Within r2SCAN, CsMnBr₃ (cesium manganese tribromide) [P6₃/mmc] (remark: not the ground state) is found to have a lattice constant a of 7.686 Å and a lattice constant c of 6.521 Å. When it is measured, a = 7.618, c = 6.519 Å (powder X-ray diffraction).
Within HSE06, C2 Ge1 Sn1 Ti4 [P-6m2] is found to have a density of states within about 0.4 eV of the Fermi level of 0.330 states/eV per atom.
A (1 1 0) slab of Mo3 V5 [P4/mmm] (t_film = 6.4 Å) was studied in PBEsol, where its surface energy equals 2.94 J/m2.
Neutral antisite vanadium on the tungsten sublattice in V3 W1 [Fm-3m] (32-atom supercell, W-rich conditions) was studied in r2SCAN+SOC, where its defect formation energy equals 0.20 eV.
Pd1 Ta1 V4 [Cmmm] was studied in MACE-MPA-0 (machine-learned potential), where its energy of formation equals -0.07 eV/atom.
Within LDA, Al substituting for Ga in hexagonal InGaO3 [P63/mmc] (12.5% Al) is found to have a calculated widest gap near the Fermi level of 1.550 eV and a calculated gap between filled and empty levels of 1.550 eV. Measurements on undoped InGaO3 (β-Ga2O3 type, C2/m) find a band gap of 3.3 eV (approximate).
Within PBEsol, the (11-20) surface of Hf4AuZnN2 [P-6m2] (4.8 Å film) is found to have a density of states within about 0.2 eV of the Fermi level of 0.664 states/eV per atom.
The Hf_Co⁰ defect in Co1 Hf1 In5 [P4/mmm] (28-site supercell) was studied in r2SCAN, where its mean outward shift of the defect site's first shell of neighbours equals 0.139 Å and its largest shift of a host atom equals 0.139 Å.
Within LAK, Br6 Hg1 In1 Tl1 [P312] is found to have a hole mass (harmonic mean over directions) of 0.845 m_e.
Within r2SCAN, the Sb_Ag defect in α-silver gallium oxide [R-3m] (substituted fraction x = 1/7) is found to have a lattice constant a of 2.992 Å, a lattice constant c of 18.91 Å, a mean distance from the doped site to its 2 nearest neighbours of 2.186 Å and a change in volume per atom of 1.534 %.
Within r2SCAN, the Nᵢ⁰ defect in N2 W1 Zr1 [P-6m2] (32-site supercell, all Δμ = 0 relative to the elemental phases) is found to have a defect formation energy of -1.60 eV.
A neutral Cu interstitial in KHO [P21/c] (24-atom cell) was studied in PBEsol (remark: doubtful: the cell isn't fully relaxed), where its calculated widest gap near the Fermi level equals 0.979 eV and its calculated gap between filled and empty levels equals 0.000 eV.
Within r2SCAN, the Lu_Sr defect in orthorhombic strontium stannate [Pnma] (substituted fraction x = 1/8) is found to have a substitution energy of 0.07 eV.
The Ca_Mg defect in Cu1 In3 Ir2 Mg3 [P-62m] (substituted fraction x = 1/9) was studied in r2SCAN+SOC, where its density of states within about 0.4 eV of the Fermi level equals 0.411 states/eV per atom.
Within r2SCAN, the In_P⁰ defect (site 1 of 7) in As1 Ga5 In3 P7 [Pmm2] (32-site supercell) (remark: doubtful) is found to have a net spin moment of the cell of 0.222 μB and a largest spin moment on one atom of 0.030 μB.
As2 B1 K3 [C2/c] was studied in HLE16, where its calculated band gap equals 2.39 eV.
Within TASK, the Bi_Si defect (site 7 of 7) in C1 Si7 Sn8 [P1] (substituted fraction x = 1/14) is found to have a density of states within about 0.4 eV of the Fermi level of 0.110 states/eV per atom.
Within HSE12s, Ag5ZnAs [P4/mmm] is found to have a volume of 18.9 Å³/atom.
Within HSE06, Sn3SiGe4C8 [Fmm2] is found to have an energy of mixing from SiGeC2 and SnGeC2 in the P-4m2 structure of 7.547 meV/atom.
The v_Ir⁰ defect in Ga1 Ir2 Si1 Sr2 [P4mm] (24-site supercell, all Δμ = 0 relative to the elemental phases) was studied in AM05 (remark: doubtful: it includes the strain energy of another functional's geometry), where its defect formation energy equals 1.76 eV.
SnNi2S3 [P-3m1] was studied in GAM (remark: doubtful: it relaxed to a cell whose proportions differ from the given one's by over 8%), where its volume equals 20.5 Å³/atom.
Within r2SCAN, the Pb_As defect (site 2 of 2) in a sheet of As2 S2 Se1 (substituted fraction x = 1/8) is found to have a calculated widest gap near the Fermi level of 2.304 eV and a calculated gap between filled and empty levels of 0.000 eV.
Within HSE06, Zr substituting for Hf in HfGe2 [P3212] (1 in 9) is found to have a substitution energy of -0.32 eV.
A (1 0 0) slab of Ba1 Pt2 Zn2 [I4/mmm] (t_film = 8.6 Å) was studied in PBEsol, where its density of states within about 0.2 eV of the Fermi level equals 0.458 states/eV per atom.